First-principles data

formula  space group  case  functional  remark  mean atomic volume [Å^3/atom]  measured
FeCo8  No. 139  -  PET-OMat-S (machine-learned potential)  -  11.0  -
KCr2F7  No. 65  -  PET-OMat-S (machine-learned potential)  not the ground state  13.6  -
Mn3Sn  No. 225  [001] axis strained uniaxially by -1.5%  PET-OMat-S (machine-learned potential)  not the ground state  13.7  unstrained Mn3Sn (P63/mmc): volume 15.77 Å³/atom (diffraction)
BaSrHfS4  No. 65  biaxial ε∥ = +0.5%, (001) plane  PET-MAD-S 1.6 (machine-learned potential)  -  26.9  -
CdBi2O4  C2/m  -  GGA-PBEsol  -  15.7  CdBi2O4 (I41/amd): volume 17.49 Å³/atom (293 K, diffraction)
WGa12  Im-3  -  BEEF-vdW  doubtful: this method may have relaxed the cell to another structure than the given one  18.8  -
carbon dioxide  No. 62  0.5 GPa  r2SCAN+D3(BJ)  -  13.1  CO2 (Pa-3) at ambient pressure: volume 14.82 Å³/atom (150 K, diffraction)
NiPd2Co  No. 139  -  GGA-PBEsol  -  12.6  -
Mg2Cd2S2SeTe  No. 38  -  PET-OMat-S (machine-learned potential)  -  28.0  -
bismuth nickel oxide  No. 161  -  r²SCAN  -  11.3  -
ordered Mo0.25W0.75Te2  No. 6  -  r2SCAN+D3(BJ)  -  26.0  -
calcium nickel nitride  No. 123  [001] axis strained uniaxially by -1.6%  r²SCAN  -  14.7  unstrained CaNiN (P42/mmc): volume 14.98 Å³/atom (diffraction)
Sr4Ni3PdIn4  Pm  -1% biaxial strain in the (010) plane  SevenNet-l3i5 (machine-learned potential)  -  24.2  -
Ba2WInO6  Fm-3m  -  r²SCAN  -  14.2  -
MgGa2S2Se2  No. 1  -  GGA-PBEsol  -  23.4  -
Mg2YAsO6  R3  R3 order with 54% unlike pairs  MACE-MPA-0 (machine-learned potential)  -  11.0  -
BaIr2Ga5  Immm  -  r²SCAN  -  20.6  -
Al3Cu4  I4/mmm  -  SevenNet-0 (machine-learned potential)  -  13.1  -
TiCoSi  No. 62  [100] axis strained uniaxially by +1%  r²SCAN  -  12.9  -
K3TaSe4  I-42m  -  PET-OMAD-S (machine-learned potential)  -  40.3  -
Mg2SiGeP2As2  No. 5  C2-ordered, unlike-pair fraction 50%  GGA-PBEsol  -  22.7  -
ordered Si0.125Ge0.875  No. 115  6 GPa  GGA-PBEsol  -  21.0  -
YbMn2Ge2  No. 139  -  PET-OMat-S (machine-learned potential)  not the ground state  16.4  volume 17.89 Å³/atom (diffraction)
InAl4AsPSb3  P1  -  r²SCAN  -  27.0  -